Simulation summary

At the PBEsol level, orthorhombic CrSn2 (space group Fddd) (remark: not the ground state) shows a net spin moment of 0.5 μ_B/atom.

At the LAK level, orthorhombic Pb2Si (space group Imm2) (at 4 GPa) shows an electronic DOS in a window of about ±0.2 eV centered on the Fermi energy of 0.150 states/eV per atom.

According to PET-OMat-S (machine-learned potential), wurtzite aluminium nitride (space group P63mc) (-1.5% uniaxial strain along [11-20]) has an average volume per atom of 11 A^3/atom. In the lab, unstrained AlN (P63mc) shows a volume of 10.43 Å³/atom (diffraction).

According to PBE, hexagonal NbReS4 (space group P-6m2) (at 1.5 GPa) has an electronic DOS in a window of about ±0.2 eV centered on the Fermi energy of 0.725 states/eV per atom.

At the SevenNet-l3i5 (machine-learned potential) level, Pb2SnNb3O9 (space group P4/mmm) shows a B_0 of 169 GPa.

At the PBE+D3(BJ) level, tetragonal MnPbF6 (space group P4/mmm) shows a net spin moment of 0.5 μ_B/atom.

According to PET-OMat-S (machine-learned potential), orthorhombic TaVNbCN2 (space group Amm2) has an average volume per atom of 11 A^3/atom.

According to PBE, orthorhombic ordered Mg0.375Zn0.625O (space group Imm2) (+1.5% biaxial strain in the (010) plane, other dimensions held) has a directionally averaged hole effective mass (harmonic mean) of 0.865 m0, an E_strain of 4.741 meV/atom and a mean in-plane stress σ_∥ (positive = tensile) of 3.989 GPa.

At the SevenNet-0 (machine-learned potential) level, monoclinic GaAlSe3 (space group C2/m) shows a formation energy of -0.7 eV/atom.

At the HSE06@PBE level, trigonal Zn6SeTe5 (space group P3m1) (-2% uniaxial strain along [1-100]) shows a computed energy gap of 1.5 eV.

At the LDA level, hexagonal gallium mononitride (GaN) (space group P63/mmc) shows a directionally averaged hole effective mass (harmonic mean) of 1.623 m0. In the lab, GaN (phase not stated) shows a hole mass of 0.6 m_e (4 K).

At the PET-OMat-S (machine-learned potential) level, FeCo9 (space group Amm2) (-3% uniaxial strain along [010]) shows an average volume per atom of 11 A^3/atom.

At the PET-OMat-S (machine-learned potential) level, trigonal PbSi5C6 (space group P3m1) shows a B_0 of 173 GPa.

According to SCAN, NaLaSn2O6 (space group P4/mmm) (at 9 GPa) has a computed minimum vertical band gap of 3.326 eV.

According to PBEsol, In2Ga2AlP5 (space group C2) (Imm2 order) (remark: doubtful: it relaxed to a cell whose proportions differ from the given one's by over 8%) has an average volume per atom of 22 A^3/atom.

At the PBEsol level, orthorhombic ordered W0.5Mo0.5 (space group Amm2) (+1.5% uniaxial strain along [010], other dimensions held) shows an electronic DOS in a window of about ±0.2 eV centered on the Fermi energy of 0.538 states/eV per atom, an E_strain of 5.272 meV/atom and an applied uniaxial stress (σ > 0 for tension) of 7.418 GPa.